[PBE] neodymium oxychloride (space group #67), uniaxially strained by -2% along [100]: calculated band-gap energy = 0.55 eV [expt.: NdOCl (P4/nmm): band gap 4.57 eV (nanostructure)]
[PBEsol] CoPdSi2 (space group #4), uniaxially strained by -3% along [010]: calculated band-gap energy = 0.00 eV
[HSEsol] GaAlAs2 (space group #156): calculated band-gap energy = 1.65 eV
[HSE06@PBE] Ta2Mo2O11 (space group R-3m): calculated band-gap energy = 4.36 eV
[PBE0@PBE] hexagonal rubidium antimonide (space group #194), -1.2% (0001) biaxial strain: calculated band-gap energy = 1.28 eV [expt.: unstrained Rb3Sb (β, cubic): band gap 1.0 eV]
[PBEsol] ceria (CeO2) (space group #225): calculated band-gap energy = 1.96 eV [expt.: band gap 3.2 eV (approximate value)]
[LDA] Ruddlesden-Popper Sr2ZrO4, biaxially strained by -4.5% in the (001) plane, cell otherwise fixed: calculated band-gap energy = 3.52 eV
[PW91] γ-silicon nitride: calculated band-gap energy = 3.42 eV [expt.: band gap 5.05 eV]
[HSE06] TiSi3O8 (space group #5): calculated band-gap energy = 6.26 eV
[r2SCAN+D3(BJ)] As4S4TeSe (space group #44): calculated band-gap energy = 1.73 eV
[PBE+SOC] Sn2STe, ultrathin sheet, biaxial in-plane strain ε = +1%: calculated band-gap energy = 0.64 eV
[HSEsol] Sn3V2O8, ultrathin sheet, biaxial in-plane strain ε = +2.4%: calculated band-gap energy = 3.15 eV
[mBJ] HfZrSi2O8 (space group #119), biaxially strained by +3% in the (001) plane, cell otherwise fixed: calculated band-gap energy = 5.64 eV
[LDA] Mg3PAs (space group #25), +3% (010) biaxial strain: calculated band-gap energy = 1.12 eV
[HSE06] PbO, sheet, +2% uniaxial strain along a shortest lattice vector: calculated band-gap energy = 3.53 eV
[r2SCAN+rVV10] WMoO6 (space group P21/m), -3% uniaxial strain along [001]: calculated band-gap energy = 1.50 eV